zinc silver indium telluride (Zn2AgInTe4) [I-42m] by r2SCAN+D4 => enthalpy of formation -0.44 eV/atom
scandium thallium indium selenide (Sc3Tl2InSe6) [C2/m] by r2SCAN => density 6.038 g/cm³, average distance from each atom to its closest neighbor 2.861 Å, lattice parameter a 6.838 Å, b-axis length 11.84 Å, cell length c 8.021 Å, conventional-cell β 106.5 deg
tin vanadium sulfide (SnVS4) [R3m] by rVV10 => density of states N(E) averaged over approximately EF ± 0.2 eV 0.328 states/eV per atom, spin polarization P close to the Fermi level -2.18 %, largest on-site spin moment 1.070 Bohr magnetons
Sr2MgTeO6 [C2/m] by LDA => volume per atom 12.1 Å³/atom
calcium magnesium selenide (CaMgSe2) [R-3m] by EV93 => average ε∞ 5.723, static refractive index n(0) averaged over directions 2.392, double refraction (ne − no) 0.010
Bi4Se3O4 [Amm2], (010) plane strained biaxially by -2.4% by r2SCAN (remark: without LO-TO splitting) => maximum zone-center phonon frequency (no LO-TO splitting) 424 cm-1
intermetallic HfPdCuIn [F-43m], (110) plane strained biaxially by +4.5% by SevenNet-l3i5 (machine-learned potential) => wavenumber of the lowest-lying optical phonon at the Brillouin zone centre (negative if imaginary) 34.53 cm-1
ZnTe [P63mc] by r2SCAN+D3(BJ)-ATM (remark: without LO-TO splitting) => maximum zone-center phonon frequency (no LO-TO splitting) 206 cm-1 [lab value: ZnTe (zinc blende, F-43m): highest zone-centre phonon = 177 cm⁻¹ (single crystal, 300 K, off-resonance Raman)]